Calculations on rhombohedral ordered GaP₀.₄As₀.₄Sb₀.₂ [R3m] ((0001) biaxial strain, ε = -1.5%) with PET-OMAD-S (machine-learned potential) yield a mean atomic volume of 22.2 Å³ per atom.
Calculations on trigonal Mo₂Cr₂CN₃ [P3m1] ((101̄0) biaxial strain, ε = +1%) with r2SCAN (remark: doubtful) yield a density of states N(E) averaged over approximately EF ± 0.2 eV of 0.467 states/eV per atom.
Calculations on hexagonal MoReS₂Se₂ [P6̄m2] (+1.5% (0001) biaxial strain, out-of-plane dimension fixed) with r2SCAN+D3(BJ) yield a calculated Eg of 0.00 eV.
Calculations on trigonal InAl₅P₆ [P3m1] with PBEsol yield a lowest optical phonon frequency at Γ (imaginary shown as negative) of 47.56 cm-1, a direction-averaged optical dielectric constant of 8.729 and a directionally averaged long-wavelength refractive index of 2.954.
Calculations on a sheet of KI with PBE yield an E_vac − E_CBM of 1.65 eV.
With LDA, we obtain for orthorhombic Pd₅In [Pmm2] a mean atomic volume of 15.1 Å³ per atom.
Calculations on cubic K₃SbS₄ [I4̄3m] with B3LYP yield a calculated smallest valence-to-conduction band gap at the same k-point of 3.715 eV.
With PET-OMAD-S (machine-learned potential), we obtain for rhombohedral ordered Ge₀.₁Si₀.₉ [R3m] ((0001) biaxial strain, ε = -0.75%) a mean atomic volume of 20.0 Å³ per atom.
Calculations on monoclinic InGaO₃ [Cm] ((001) biaxial strain, ε = +3.6%) with GLLB-SC yield a directionally averaged hole effective mass (harmonic mean) of 1.018 m_0.
With PBE, we obtain for an atomically thin sheet of GeSe an E_vac − E_CBM of 3.39 eV.
Calculations on Pt4GeSi3 [Pm] (-1.2% uniaxial strain along [100]) with PBEsol yield a lattice parameter a of 5.562 Å, a lattice constant b of 3.641 Å, a cell length c of 5.990 Å, a volumetric mass density of 12.83 g/cm3, a nearest-neighbor distance averaged over all atoms of 2.426 Å and a shortest center-to-vertex distance in the Ge coordination polyhedron of 2.497 Å.
Calculations on orthorhombic LaCoO₃ [Imma] (spin-paired calculation) with PBEsol yield a mean atomic volume of 10.8 Å³ per atom. Measurements on LaCoO3 (Pm-3m) find a volume of 11.15 Å³/atom (diffraction).
Calculations on CuPt-ordered In₀.₅Ga₀.₅Sb [R3m] ((0001) biaxial strain, ε = -1%) with PET-OMat-S (machine-learned potential) (remark: without LO-TO splitting) yield a top zone-centre optical mode of 195 cm-1.
With r2SCAN, we obtain for hexagonal NiPd [P6̄m2] (using the NiCu cell parameters) a density of states N(E) averaged over approximately EF ± 0.2 eV of 1.293 states/eV per atom, a ⟨vF⟩ of 3.083 10⁵ m/s, a spin polarization near the Fermi level of -74.05 % and a highest spin moment of any atom of 0.787 Bohr magnetons.
With PBE, we obtain for monoclinic SnGe₂Se₃ [Cm] ((001) biaxial strain, ε = +1.6%) a mean atomic volume of 25.8 Å³ per atom.
With PBE, we obtain for monoclinic CoCu₂Al [P2/m] a lattice parameter a of 4.069 Å, a lattice constant b of 2.841 Å, a cell length c of 4.223 Å, a volumetric mass density of 7.343 g/cm3, a nearest-neighbor distance averaged over all atoms of 2.481 Å and a cell angle beta (conventional cell) of 99.35 degrees.